When Ge3SnTa4 in R3m is calculated with DFT (r2SCAN), the formation energy per atom is 0.24 eV per atom.
When CdCu2Se2SnTe2 in Fmm2 is calculated with rSCAN (remark: doubtful: it includes the strain energy of another functional's geometry), the formation energy per atom is -0.34 eV per atom.
We ran PET-OMat-S (machine-learned potential) on PbTa3 in Cmcm and found that its formation energy per atom is 0.28 eV per atom.
When MgPb3Sn2Te6 in C2/m is calculated with optB86b-vdW (remark: doubtful: it includes the strain energy of another functional's geometry), the formation energy per atom is -0.44 eV per atom.
When BrIO2Y2 in P4mm is calculated with DFT (LDA), the formation energy per atom is -3.25 eV per atom.
When Ca2Cu3Si in R-3m is calculated with PET-MAD-S 1.6 (machine-learned potential), the formation energy per atom is -0.20 eV per atom.
When Si6TiVZr in Cm is calculated with DFT-PBEsol, the formation energy per atom is -0.43 eV per atom.
When Mg3Pd6Ti2Zr in Immm is calculated with PET-OMAD-S (machine-learned potential), the formation energy per atom is -0.65 eV per atom.
When AlIrTiZn in F-43m is calculated with DFT (r2SCAN), the formation energy per atom is -0.74 eV per atom.
Experimentally, Pt3Al (P4/mbm) has a formation enthalpy of -280 kJ/mol (quoted from the de Boer 1988 and Pretorius 1991 compilations). We ran rSCAN on Pt3Al in Pm-3m and found that its formation energy per atom is -0.70 eV per atom.
When AuCs2I in R-3m is calculated with r2SCAN+D3(BJ) (remark: doubtful: it includes the strain energy of another functional's geometry), the formation energy per atom is -1.10 eV per atom.
When Al4As3BBi2 in R3m is calculated with DFT (r2SCAN), the formation energy per atom is -0.01 eV per atom.
When As3ScSe6 in R3m is calculated with SCAN (remark: doubtful: it includes the strain energy of another functional's geometry), the formation energy per atom is -0.55 eV per atom.
We ran DFT (LDA) on As2CaGa2O7 in R32 and found that its formation energy per atom is -2.13 eV per atom.
We ran DFT (r2SCAN) on HfGe in Fm-3m and found that its formation energy per atom is -0.69 eV per atom.
We ran SevenNet-l3i5 (machine-learned potential) on Ba2CdO6Zn3 in C2 and found that its formation energy per atom is -1.71 eV per atom.
When As2Be2GeP2Sn in C2 is calculated with AM05 (remark: doubtful: it includes the strain energy of another functional's geometry), the formation energy per atom is -0.17 eV per atom.
We ran hybrid DFT (HSE06) on MgHgSe2 in Cm and found that its formation energy per atom is -0.86 eV per atom.
When CGe2Si5 in Amm2 is calculated with hybrid DFT (HSE06), the formation energy per atom is 0.30 eV per atom.
When GeO8Ti3 in Pmmm is calculated with DFT (r2SCAN), the formation energy per atom is -2.93 eV per atom.
When GeO5Sb2 in Cmc21 is calculated with optB88-vdW (remark: doubtful: it includes the strain energy of another functional's geometry), the formation energy per atom is -1.58 eV per atom.
When GaGd3O in Pm-3m is calculated with DFT-PBEsol (remark: not the ground state), the formation energy per atom is -1.47 eV per atom.
We ran DFT-PBEsol on BaO3Sn in Cmcm and found that its formation energy per atom is -2.18 eV per atom.
In the lab, CuInSe2 (I-42d) shows a formation enthalpy of -200 kJ/mol. We ran SG4 on chalcopyrite CuInSe2 and found that its formation energy per atom is -0.38 eV per atom.